Computed values

According to PBE, CaSnO2 (R3m) has a volume per atom of 17.5 Å³/atom. At the r2SCAN level, orthorhombic Li3Ag2F5 (Immm) (-0.8% biaxial strain in the (001) plane) shows a hole eff. mass (directional harmonic avg.) of 2.213 m_0. According to PBE, rocksalt CsBr (Fm-3m) (at 1 GPa) has a static dielectric constant κ of 5.2. In experiments on CsBr (CsCl type, Pm-3m) at ambient pressure, the static permittivity is 6.51. At the LDA level, trigonal In3Al3PAs5 (P3m1) (-1.5% biaxial strain in the (0001) plane) shows a (0001) out-of-plane strain of 0.909 %. At the revPBE level, orthorhombic FeNiB2 (Pmc21) (+1.5% biaxial strain in the (001) plane) shows a calculated E_gap of 0.00 eV. At the PET-OMat-S (machine-learned potential) level, orthorhombic MgCu3O4 (Amm2) shows a frequency of the lowest Γ-point optical mode (negative values denote imaginary frequencies) of 42.42 cm-1. According to CHGNet 0.3.0 (machine-learned potential), orthorhombic ordered GaAs0.5Sb0.5 (Pmm2) (+2% biaxial strain in the (001) plane, other dimensions held) has an energy relative to the unstrained structure of 5.082 meV atom⁻¹ and a mean in-plane stress (negative in compression) of 1.493 GPa. At the PBE level, a 2D sheet of Mn2SbPSe6 (remark: not the ground state; doubtful) shows an electron work function of 4.39 eV. According to GFN1-xTB (tight binding), monoclinic W2Mo2Se7Te (Pm) (-2% biaxial strain in the (001) plane) has a calculated E_gap of 0.80 eV. According to GFN1-xTB (tight binding), monoclinic AlW7 (P2/m) has a GH of 104.7 GPa, an isotropic Young's modulus in the Voigt–Reuss–Hill (VRH) scheme of 277.1 GPa, a Voigt-Reuss-Hill Poisson ratio ν_VRH of 0.323, a polycrystalline longitudinal elastic wave velocity vl of 4.944 km s⁻¹, a polycrystalline shear wave velocity of 2.528 km s⁻¹ and a θD from the mean sound velocity of 330.2 K. At the r2SCAN level, monoclinic Cd5Zn3S4Se4 (Cm) shows a me* of 0.13 m_0. According to LAK, orthorhombic CsSrBr3 (Pnma) has a formation energy from the elements of -2.44 eV atom⁻¹. According to PET-OMat-S (machine-learned potential), t-Te has a volume per atom of 35.2 Å³/atom. As measured, it has a volume of 33.99 Å³/atom (diffraction). At the RPBE level, ScAg2Cd (Fm-3m) shows a volume per atom of 20.1 Å³/atom. At the RPBE level, orthorhombic In3BP4 (Pmmm) (remark: doubtful: it relaxed to a cell whose proportions differ from the given one's by over 8%) shows a formation energy from the elements of 0.48 eV atom⁻¹. At the PBE level, tetragonal ordered Cs0.5Rb0.5H (P4/mmm) shows a formation energy from the elements of -0.16 eV atom⁻¹.